Q: What does GGA-PBE give for TiTa2NbC4 (P2/m) (+1.6% uniaxial strain along [010], other dimensions held)?
A: The ⟨dNN⟩ is 2.220 Å, the min. C–1NN distance is 2.213 Å and the maximum first-shell C–neighbour separation r_max is 2.249 Å.

Q: What does GGA-PBEsol give for Ga3Al4NAs6 (R3m)?
A: The atomic volume is 21 A^3/atom.

Task: estimate the GGA-PBEsol result for CuZn3SbO6 (R-3c, no. 167).
Answer: length of lattice vector a 9.036 Å, c-axis lattice parameter 11.27 Å, ρ_calc 5.972 g cm⁻³ and ⟨dNN⟩ 1.983 Å

Task: estimate the GGA-PBEsol result for Cd4TeS3 (P-43m, no. 215) (+0.8% strain applied along the [111] axis).
Answer: frequency of the lowest Γ-point optical mode (negative values denote imaginary frequencies) 46.42 cm⁻¹

Task: estimate the GGA-PBE result for NiAs-type molybdenum mononitride (uniaxial [0001] strain of +2.25%, laterally clamped).
Answer: near-Fermi-level density of states (DOS, window half-width ≈ 0.2 eV) 0.521 states/eV per atom, average vF 6.580 10⁵ m/s and applied uniaxial stress (σ > 0 for tension) 16.44 GPa

Task: estimate the LDA result for CdZnSSe (P3m1, no. 156).
Answer: computed Eg 1.0 eV
In experiments on Cd0.5Zn0.5S0.5Se0.5 (wurtzite, P63mc), the band gap is 2.45 eV (film, 300 K, optical transmission).

Q: What does WC give for AgCuSn2 (Pnnm, no. 58)?
A: The frequency of the lowest Γ-point optical mode (negative values denote imaginary frequencies) is 18.42 cm⁻¹.

Task: estimate the revTPSS result for Li2BiSbO6 (R3, no. 146) (lattice fixed to that of Li2BiAsO6).
Answer: computed Eg 2.2 eV

Q: What does r²SCAN give for ScGaN2 (P4/mmm, no. 123) (uniaxial [100] strain of -2.4%, laterally clamped)?
A: The ⟨dNN⟩ is 2.167 Å, the min. Ga–1NN distance is 2.167 Å and the maximum first-shell Ga–neighbour separation r_max is 2.203 Å.

Task: estimate the Tersoff (force field) result for 6H-SiC (P63mc) (+2% biaxial strain in the (10-10) plane, other dimensions held).
Answer: strain energy Es 14.34 meV atom⁻¹ and mean in-plane stress σ∥ (positive = tensile) 10.63 GPa

Task: estimate the GGA-PBEsol result for NbSi3C2Ge2 (Amm2, no. 38).
Answer: near-Fermi-level density of states (DOS, window half-width ≈ 0.2 eV) 0.336 states/eV per atom

Task: estimate the GGA-PBE result for IrPtNiAl3 (P4mm, no. 99).
Answer: atomic volume 14 A^3/atom

Q: What does GGA-PBE give for CdIn (Pmmn, no. 59) (remark: doubtful)?
A: The average vF is 11.21 10⁵ m/s.

Q: What does GGA-PBE give for TaSiC2 (P3m1, no. 156) (+0.5% (0001) biaxial strain)?
A: The lattice strain Δd/d0 of the (0001) planes is -0.278 %.

Task: estimate the GW (G0W0@PBE) result for hexagonal gallium(III) nitride.
Answer: computed lowest direct bandgap 2.832 eV
Measurements on it find a band gap of 3.4 eV (hexagonal).

Q: What does GGA-PBE give for CsPt2Se3 (R-3m) (+1% biaxial strain in the (0001) plane)?
A: The electron effective mass m* is 0.40 m_e.

Task: estimate the GGA-PBEsol result for 4H-zinc(II) sulfide (-0.75% (0001) biaxial strain).
Answer: frequency of the lowest Γ-point optical mode (negative values denote imaginary frequencies) 47.30 cm⁻¹, mean high-frequency relative permittivity 6.033, direction-averaged n(0) 2.456 and birefringence n∥ − n⊥ relative to the optic axis 0.025
Experiment gives unstrained ZnS (phase not stated) a refractive index of 2.3 (visible spectrum). Experiment gives unstrained ZnS (sphalerite, F-43m) an electronic permittivity of 5.2. Experiment gives unstrained ZnS (wurtzite, P63mc) a size of the birefringence of 0.004 (single crystal, at 1400 nm).

Task: estimate the GGA-PBEsol result for Ti2Ta2Co5Ni (P4mm, no. 99) (+1% strain applied along the [001] axis).
Answer: atomic volume 13 A^3/atom

Task: estimate the MS2 result for gold monochloride (Fm-3m, no. 225).
Answer: computed Eg 0.0 eV

Task: estimate the GFN1-xTB (tight binding) result for SiGe (Cm, no. 8) (remark: without LO-TO splitting).
Answer: highest optical phonon frequency at Γ 429 cm⁻¹
Measurements on Si0.5Ge0.5 (diamond-type random alloy, Fd-3m) find a highest zone-centre phonon of 490 cm⁻¹ (film, 300 K, Raman scattering).

Task: estimate the rev-vdW-DF2 result for V2WMoS8 (P-6m2, no. 187).
Answer: length of lattice vector a 3.165 Å, c-axis lattice parameter 24.18 Å, ρ_calc 5.053 g cm⁻³, ⟨dNN⟩ 2.381 Å, min. V–1NN distance 2.351 Å and maximum first-shell V–neighbour separation r_max 2.353 Å

Task: estimate the MACE-MPA-0 (machine-learned potential) result for PbSrTa2O6 (P4/mmm).
Answer: frequency of the lowest Γ-point optical mode (negative values denote imaginary frequencies) 53.48 cm⁻¹

Task: estimate the r²SCAN result for Co2NiCu (Imm2, no. 44) (sheared by +3.6% between the [100] and [010] axes).
Answer: near-Fermi-level density of states (DOS, window half-width ≈ 0.2 eV) 0.836 states/eV per atom, average vF 3.270 10⁵ m/s, spin polarization P close to the Fermi level -67.47 % and maximum spin magnetic moment on a single atom 1.893 μ_B

Q: What does PBE+D3(BJ) give for B3Al2Sb5 (C2, no. 5)?
A: The hole conductivity effective mass (directional harmonic mean) is 0.189 m_e.